Calculations on La₃Ta₂N₃O₄ (space group I4̄m2) with r2SCAN meta-GGA yield a volumetric mass density of 8.660 g/cm³, an average nearest-neighbor distance of 2.174 angstrom, a cell parameter a of 4.043 angstrom, a c-axis lattice parameter of 20.75 angstrom and an average of the 5 shortest interatomic distances from the Ta site of 2.019 angstrom.

Calculations on ordered Ba₀.₅Ca₀.₅NbO₃ (space group P4/mmm) with r2SCAN meta-GGA yield a volumetric mass density of 5.747 g/cm³, an average nearest-neighbor distance of 2.175 angstrom, a cell parameter a of 4.049 angstrom, a c-axis lattice parameter of 8.091 angstrom and an average of the 6 shortest interatomic distances from the Nb site of 2.024 angstrom.

With DFT (PBEsol), we obtain for zincblende cadmium(II) telluride a volumetric mass density of 5.812 g/cm³, an average nearest-neighbor distance of 2.813 angstrom, a cell parameter a of 6.497 angstrom and an average of the 4 shortest interatomic distances from the Cd site of 2.813 angstrom. As measured, it has a density of 5.858 g/cm³ (ZnS type (cubic), powder, 301 K, X-ray diffraction) and a = 6.477 Å.

With r2SCAN meta-GGA, we obtain for PtCo₂Si₆ (space group P3̄m1) a volumetric mass density of 6.553 g/cm³, an average nearest-neighbor distance of 2.288 angstrom, a cell parameter a of 3.799 angstrom, a c-axis lattice parameter of 9.760 angstrom and an average of the 8 shortest interatomic distances from the Pt site of 2.489 angstrom.